Calculated properties

With LDA, we obtain for delta-molybdenum mononitride in P6_3mc, no. 186 (+1% (0001) biaxial strain) a unit-cell parameter a of 5.717 Å, a c-axis length of 5.563 Å, a theoretical density of 9.277 g/cm³, an average nearest-neighbour interatomic distance of 2.128 Å, a shortest Mo nearest-neighbour distance of 2.115 Å and a distance from Mo to its farthest first-shell neighbor of 2.199 Å. As measured, unstrained MoN (hexagonal) has a density of 9.18 g/cm³ (theoretical (full) density). As measured, unstrained MoN (hexagonal, P63mc) has a = 5.725, c = 5.608 Å (superstructure cell with doubled axes). With HSE06@PBE, we obtain for boron nitride (BN) in P-6m2, no. 187 (P = 2 GPa) a calculated band gap Eg of 5.61 eV. As measured, BN (P-6m2) at ambient pressure has an optical gap of 6.04 eV (deep-UV cryogenic micro-photoluminescence of the exciton). With r2SCAN, we obtain for ZrSiC2 in Pm (remark: doubtful) an electron band mass of 1.28 m_0. Calculations on scheelite-type yttrium chromate(V) ((001) biaxial strain, ε∥ = +2%, ε⊥ = 0) with SCAN yield a DOS within ~0.4 eV of EF of 0.236 states/eV per atom, an electron spin polarization in an energy window around EF of 99.99 % and a maximum local spin moment of 1.012 μ_B. With r2SCAN, we obtain for 33R-SiC in R3m an electron band mass of 0.47 m_0. Experiment gives SiC (phase not stated) an electron mass of 0.6 m_e (mean value). Calculations on wurtzite cadmium(II) selenide (+1% strain applied along the [0001] axis) with LDA yield a calculated minimum direct energy gap of 0.430 eV. In the lab, unstrained CdSe (α, P63mc) shows a band gap of 1.74 eV (298 K). Calculations on Ni3Sn2Sb2 in C2/m, no. 12 (+1% (001) biaxial strain) with PET-OMat-S (machine-learned potential) yield an atomic volume of 18.6 Å^3/atom. Calculations on MgZnO2 in Pmn2_1, no. 31 (-2% strain applied along the [010] axis) with rigid-ion Morse (force field) (remark: without LO-TO splitting) yield a highest-frequency Γ mode without LO–TO splitting of 652 cm^-1. Calculations on LaFe2Si2 in I4/mmm (on the lattice of LaRu2Si2) with WC yield a calculated band gap Eg of 0.00 eV. Calculations on Zr2CN in P4/mmm, no. 123 (+1.5% strain applied along the [100] axis) with PET-MAD-S 1.6 (machine-learned potential) yield a strain energy per atom of 2.874 meV/atom and a uniaxial tensile stress (negative in compression) of 4.959 GPa. With r2SCAN, we obtain for RhCuAl4 in Cmmm, no. 65 an atomic volume of 16.4 Å^3/atom. Calculations on TaNbN2 in P-3m1, no. 164 (+2.4% (0001) biaxial strain) with PET-OMAD-S (machine-learned potential) yield a strain energy per atom of 20.43 meV/atom and an average in-plane stress (σxx + σyy)/2 (tensile > 0) of 12.56 GPa.